Compound & Space group & Case & measured & Functional & Remark & Volume [Å³/atom] \\
\hline
SrMgNiPdSi2 & Cm & - & - & PET-OMat-S (machine-learned potential) & - & 18.7 \\
rhombohedral GeI$_{3}$ & R$\bar{3}$ & (10$\bar{1}$0) plane strained biaxially by -1.5% & - & HSE06+D3 & - & 45.6 \\
monoclinic Al$_{5}$Pt$_{2}$Ti & P2/m & - & - & EAM (force field) & - & 15.7 \\
C4H7I2NTe2 & Cc & +1.2% uniaxial strain along [001] & - & HSE06 & - & 19.2 \\
tetragonal HfO$_{6}$TiZr & I4mm & - & - & PBEsol & - & 10.2 \\
rhombohedral Fe$_{3}$Ta$_{2}$V & R$\bar{3}$m & - & - & SevenNet-0 (machine-learned potential) & - & 13.4 \\
rhombohedral CoPd$_{2}$PtTe$_{6}$ & R$\bar{3}$ & P = 1.5 GPa & - & MACE-MPA-0 (machine-learned potential) & - & 23.2 \\
Bi4Te4SeS & P2/m & - & - & GFN1-xTB (tight binding) & doubtful: it relaxed to a cell whose proportions differ from the given one's by over 8% & 27.8 \\
monoclinic HgTb$_{2}$V$_{2}$ & P2/m & - & - & PBE & - & 22.5 \\
B2 GaRu & Pm$\bar{3}$m & (001) plane strained biaxially by +1.5% & unstrained GaRu (Pm-3m): volume = 13.64 Å³/atom (diffraction) & SCAN & - & 13.5 \\
C15 TaV2 & Fd-3m & - & volume = 15.29 Å³/atom (diffraction) & PBEsol & - & 14.6 \\
tetragonal Br$_{2}$Cl$_{2}$CrRb$_{2}$ & I4/mmm & - & - & r2SCAN & - & 30.5 \\
RuGa2Al6 & P-62m & - & - & MACE-MPA-0 (machine-learned potential) & - & 15.9 \\
tetragonal BaCoP$_{2}$V & I$\bar{4}$m2 & P = 1.5 GPa & - & SevenNet-l3i5 (machine-learned potential) & - & 19.1 \\
α-N & Pa-3 & started as Pa-3 & - & LDA & - & 17.1 \\
rock-salt NY & - & (111) plane strained biaxially by -1.5% & unstrained NY (Fm-3m): volume = 14.65 Å³/atom (diffraction) & revTPSS & - & 14.3 \\